At the GGA-PBE level, bcc Fe [Im-3m] shows a volume of 11.3 Å³ per atom. When it is measured, the volume is 11.78 Å³/atom (298 K, diffraction). According to GGA-PBE, orthorhombic Hf₂CN [Pmmn] has a volume of 12.1 Å³ per atom. At the r2SCAN+rVV10 level, trigonal ordered Ga₀.₅Al₀.₅N [P3m1] shows a volume of 10.8 Å³ per atom. At the optB88-vdW level, orthorhombic magnesium boride MgB₂ [Cmmm] shows a volume of 9.7 Å³ per atom. Measurements on MgB2 (P6/mmm) find a volume of 9.68 Å³/atom (diffraction). According to r²SCAN, rhombohedral magnesium scandium aluminum oxide MgScAlO₄ [R3m] has a volume of 10.7 Å³ per atom. According to r²SCAN, rhombohedral indium gallium nitride InGa₅N₆ [R3] has a volume of 12.1 Å³ per atom. At the GGA-PBEsol level, SiC3 [P-4m2] shows a volume of 7.9 Å³ per atom. According to GGA-PBEsol, wurtzite InN has a volume of 15.8 Å³ per atom. As measured, it has a volume of 15.39 Å³/atom (diffraction). According to PET-OMAD-S (machine-learned potential), Ta2VNb3C6 [C2/m] has a volume of 10.7 Å³ per atom. At the LAK level, A15 Ta₃Sb shows a volume of 19.0 Å³ per atom. In experiments on it, the volume is 18.24 Å³/atom (diffraction). According to PET-OMat-S (machine-learned potential), cubic iron nickel oxide FeNi₃O₄ [Pm3̄m] (remark: not the ground state) has a volume of 9.7 Å³ per atom. At the PET-MAD-S 1.6 (machine-learned potential) level, Hf3C2N [I4/mmm] shows a volume of 12.2 Å³ per atom.